{"formula": "CaCuBO3", "sg": "P2_1/m", "xc": "r²SCAN+rVV10", "mean atomic volume [Å^3/atom]": 12}
{"formula": "YNiAl2", "sg": "Cmcm", "xc": "r²SCAN+rVV10", "mean atomic volume [Å^3/atom]": 18}
{"formula": "Ta2MoS6", "sg": "P3m1", "xc": "rev-vdW-DF2", "mean atomic volume [Å^3/atom]": 19}
{"formula": "RbZnAlP2", "sg": "P6_3mc", "xc": "r2SCAN meta-GGA", "mean atomic volume [Å^3/atom]": 23}
{"formula": "LiCuSe", "sg": "Pca2_1", "xc": "r2SCAN meta-GGA", "mean atomic volume [Å^3/atom]": 17}
{"formula": "Ca2TiTaN4", "sg": "R-3m", "xc": "r2SCAN meta-GGA", "mean atomic volume [Å^3/atom]": 12}
{"formula": "Rb2CuF6", "sg": "I4/mmm", "xc": "r2SCAN meta-GGA", "mean atomic volume [Å^3/atom]": 17}
{"formula": "LiPd2H2", "sg": "Immm", "xc": "r2SCAN meta-GGA", "mean atomic volume [Å^3/atom]": 10}
{"formula": "Cs2PdI4", "sg": "P4/mmm", "xc": "r²SCAN+rVV10", "mean atomic volume [Å^3/atom]": 49}
{"formula": "Zr2Se3", "sg": "Immm", "xc": "r²SCAN+D4", "mean atomic volume [Å^3/atom]": 23}
{"formula": "PdGe", "sg": "Pm-3m", "xc": "DFT (PBEsol)", "mean atomic volume [Å^3/atom]": 15, "measured": "PdGe (Pnma): volume = 15.75 Å³/atom (diffraction)"}
{"formula": "PbBiO2I", "sg": "Imma", "xc": "HSE06 hybrid DFT", "mean atomic volume [Å^3/atom]": 34}
{"formula": "Sc2CuGe2", "sg": "C2/m", "xc": "r2SCAN meta-GGA", "mean atomic volume [Å^3/atom]": 17}
{"formula": "In2P2O7", "sg": "P2_1/c", "xc": "r2SCAN meta-GGA", "mean atomic volume [Å^3/atom]": 15, "measured": "volume = 14.54 Å³/atom (diffraction)"}
{"formula": "Ta2TcRu", "sg": "Fm-3m", "xc": "r2SCAN meta-GGA", "mean atomic volume [Å^3/atom]": 16}
{"formula": "BaAuH", "sg": "Cmcm", "xc": "r2SCAN meta-GGA", "mean atomic volume [Å^3/atom]": 24}